Simulation summary

r²SCAN run on (001) Ni₂Cu₄Ag₄Al₅ surface (No. 139), slab: large finished: adsorption energy of O by r2SCAN = 1.58 eV
r²SCAN run on Ca₃YbLu₂Nb₂O₁₂ (No. 1) finished: electronic permittivity by r2SCAN = 6.67
r²SCAN+U run on KCoP₂O₇ (No. 14) finished: formation energy = -2.24 eV/atom
r²SCAN run on Fe₉Ga (No. 83) finished: density = 8.00 g/cm³, energy above competing phases = 10 meV/atom, cohesive energy = 4.53 eV/atom, states at Fermi level = 0.58 per eV per atom
GGA-PBEsol run on LaB₃O₆ (No. 15) finished: formation energy = -2.83 eV/atom
r²SCAN run on Zr2Ta2In2C3 (P-3m1) finished: formation energy = -0.64 eV/atom
r²SCAN run on Hg₈VMo₇O₃₂ (No. 3) (remark: the magnetic order is undecided) finished: magnetic moment = 0.02 μB/atom
GGA-PBEsol run on La2Ta2O7Cl2 (P42/m) finished: volume = 15.9 Å³/atom
r²SCAN run on LaMoO₄ (No. 36) finished: magnetic moment = 0.00 μB/atom
r²SCAN run on Yb₂AlTaO₆ (No. 14), neutral tantalum monovacancy (V_Ta) finished: change of the net moment by a vacancy = 5 μB
r²SCANh run on tetragonal perovskite SrSnO₃ finished: formation energy = -2.47 eV/atom
HSE06 run on Ba8Ti3Ta4O24 (P-3m1) finished: computed least direct gap = 3.43 eV, computed band gap with spin-orbit coupling = 3.42 eV
r²SCAN run on GdIn6GaSe20 (P21) finished: volume = 30.3 Å³/atom
r²SCAN run on RuC53 (F-43m), (110) surface finished: work function = 4.65 eV
r²SCAN run on TmCuO2 (P63/mmc) finished: depth of the self-trapped hole's level = 0.68 eV, hole self-trapping energy = 0.13 eV
r²SCAN run on (202̄1) Co₃GeSi₂ surface (No. 191), no spin finished: surface energy = 2.07 J/m2
r²SCAN+rVV10 run on Ba₃SiO (No. 63) finished: computed band gap = 0.48 eV [measured: Ba3SiO (orthorhombic inverse perovskite, Pnma): band gap 0.62 eV (ceramic, 300 K, diffuse reflectance)]
r²SCAN run on MoAg₅₅Al₈ (No. 123) finished: density = 9.54 g/cm³, energy above competing phases = 45 meV/atom, cohesive energy = 3.01 eV/atom, states at Fermi level = 0.29 per eV per atom
r²SCAN run on BaCaO₂ (No. 166) (remark: without LO-TO splitting) finished: highest zone-center phonon = 437 cm-1
r²SCAN+U run on NiO₂ (No. 227) finished: density = 5.02 g/cm³, energy above competing phases = 150 meV/atom
r²SCAN run on (101) Ba₂AuI₃ surface (No. 11) finished: surface energy = 0.22 J/m2
r²SCAN+rVV10 run on PbSnP₄N₈ (No. 8) finished: formation energy = -0.52 eV/atom
r²SCAN run on AlCr₃O₆ (No. 146) finished: bulk modulus = 240 GPa
GGA-PBEsol run on Sc₄Ge₇Cl (No. 63) finished: shear modulus = 55 GPa, Young's modulus = 136 GPa
r²SCAN run on W₂FeGe₆ (No. 71) finished: density = 10.68 g/cm³, energy above competing phases = 232 meV/atom, cohesive energy = 4.65 eV/atom, states at Fermi level = 0.25 per eV per atom
HSE06 run on BeGe₂B₂O₈ (No. 142) finished: computed least direct gap = 6.46 eV
GGA-PBEsol run on Rh (No. 38) finished: volume = 13.9 Å³/atom [measured: Rh (Fm-3m): volume 13.75 Å³/atom (diffraction)]
r²SCAN run on YFeNi₄ (No. 65) finished: computed band gap = 0.00 eV
r²SCAN run on Re₂N₃ (No. 63) finished: formation energy = 0.22 eV/atom
optB86b-vdW, with faces that a learned potential relaxed and DFT didn't run on NbI₂ (No. 119) finished: formation energy of a 5 nm particle, from slabs that a learned potential relaxed and DFT didn't = -0.337 eV per atom
r²SCAN run on Ti₁₉N₂₀ (No. 65) finished: shear modulus = 183 GPa, Young's modulus = 450 GPa
r²SCAN run on V₆Au₃C₄ (No. 162) finished: shear modulus = 92 GPa, Young's modulus = 239 GPa